Calculated properties

## HgNaCsTe2 in I-4m2
vdW-DF-C09 results
Debye temperature from elastic constants: 146.2 K

## AlB2-type magnesium diboride in P6/mmm, -3% uniaxial strain along [11-20]
LDA results
V/N: 9 Å3/atom
lab value: unstrained MgB2 (P6/mmm): volume 9.68 Å³/atom (diffraction)

## PtFr2H2 in I4/mmm
r2SCAN results
static dielectric constant κ: 10

## Ti2Ir in I4/mcm, on the lattice of Zr2Ir
HSE06 results
calculated bandgap energy: 0.0 eV

## FeCu2SiSe4 in Fmm2
PBEsol results
total magnetic moment per atom: 0.0 μ_B/atom

## W2InScO8 in P-3m1
HSE06 results
calculated bandgap energy: 4.9 eV

## Cd5Se4Te in R3m
HSE06 results
remark: without LO-TO splitting
top zone-centre optical mode: 197 cm-1

## Ni2TiGe in P6_3/mmc
MACE-MPA-0 (machine-learned potential) results
remark: without LO-TO splitting
top zone-centre optical mode: 263 cm-1

## AuFr4Br3 in Cmmm
r²SCAN+SOC results
hole effective mass (harmonic mean over directions): 1.583 m₀

## Zn2SeTe in I-42d
r²SCAN+D3(BJ)+SOC results
average electron effective mass: 0.12 m₀

## Bi4Te3 in R-3m
r²SCAN+D3(BJ) results
lowest Γ-point phonon frequency excluding acoustic modes (imaginary reported as negative): 13.67 cm-1

## infinite-layer CuSrO2, +3.6% uniaxial strain along [110]
PBEsol+DMFT results
largest screened d-shell local moment in the paramagnetic phase: 0.119 Bohr magnetons
max. d-shell μ_inst: 0.721 Bohr magnetons
mass enhancement factor: 1.405

## NbCrSr2O6 in C2/m
PBEsol results
remark: not the ground state
formation energy from the elements: -2.8 eV/atom

## ZnPdPtTi in I-4m2, on the lattice of ScPtPdZn
PBEsol results
calculated bandgap energy: 0.0 eV

## AuV8 in I4/mmm, -2% biaxial strain in the (001) plane
r2SCAN results
unit-cell parameter a: 8.744 Å
c lattice constant: 3.156 Å
D_calc: 8.320 g/cm³
average nearest-neighbor distance: 2.536 Å
shortest center-to-vertex distance in the V coordination polyhedron: 2.457 Å
longest V bond length in the first coordination shell: 3.156 Å

## Zr3Ru in Immm
PBEsol results
density of states within about 0.2 eV of the Fermi energy: 0.976 states/eV per atom
mean carrier speed at the Fermi energy: 3.537 10⁵ m/s
arithmetic mean of the Voigt and Reuss shear moduli: 57.86 GPa
Young's modulus E in the Hill approximation: 150.3 GPa
Poisson's ratio (Voigt–Reuss–Hill average): 0.299
longitudinal sound speed in the polycrystalline material: 5.008 km/s

## VSeBr in P2_1/m, at 2 GPa
PBEsol+DMFT results
largest screened d-shell local moment in the paramagnetic phase: 1.897 Bohr magnetons
max. d-shell μ_inst: 2.404 Bohr magnetons

## HfSnSi2O8 in C2/m
PBEsol results
V/N: 10 Å3/atom

## IrLaH6 in R-3m, -1.2% biaxial strain in the (11-20) plane
r2SCAN results
unit-cell parameter a: 4.640 Å
c lattice constant: 11.78 Å
D_calc: 7.581 g/cm³
average nearest-neighbor distance: 1.765 Å
shortest center-to-vertex distance in the H coordination polyhedron: 1.652 Å
longest H bond length in the first coordination shell: 1.652 Å

## InSc4GaN6 in P3m1
r2SCAN results
D_calc: 5.515 g/cm³
average nearest-neighbor distance: 2.227 Å
unit-cell parameter a: 3.176 Å
c lattice constant: 15.46 Å
mean distance between the gallium site and the 6 closest atoms: 2.176 Å

## AlPd2TiSr in I-4m2, on the lattice of SrScPd2Al
PBEsol+DMFT results
calculated bandgap energy: 0.0 eV

## Ga2S2Te in I4_1md, +3% uniaxial strain along [100], other dimensions held
r2SCAN results
lowest Γ-point phonon frequency excluding acoustic modes (imaginary reported as negative): 49.93 cm-1
average high-frequency dielectric constant: 5.712
direction-averaged n(0): 2.390

## B19 PtNb
PBEsol results
remark: without LO-TO splitting
top zone-centre optical mode: 214 cm-1

## BiGaTeO6 in P312
PBEsol results
formation energy from the elements: -1.4 eV/atom

## Cd2Be4S5Se in R3m
PET-OMAD-S (machine-learned potential) results
V/N: 18 Å3/atom

## InSc5N6 in P2/m
HSE06 results
calculated smallest valence-to-conduction band gap at the same k-point: 1.566 eV
hole effective mass (harmonic mean over directions): 0.477 m₀

## RbK3Cl4 in Cmmm
DD-RSH-CAM results
calculated smallest valence-to-conduction band gap at the same k-point: 9.012 eV

## NaLiPd3O4 in Imm2
MS1 results
V/N: 12 Å3/atom

## CsIrTe2 in R-3m, +2.25% uniaxial strain along [0001], other dimensions held
r2SCAN results
elastic strain energy: 2.867 meV atom⁻¹
σ (uniaxial, tension positive): 1.290 GPa

## ScAcTeO6 in P312, -2% uniaxial strain along [0001]
r²SCANh results
calculated bandgap energy: 4.6 eV

## SnHf2Se5Te in Cm
r²SCAN+D3(BJ) results
V/N: 27 Å3/atom

## ZrGa2Ge in P4/mmm
MS-B86bl results
V/N: 17 Å3/atom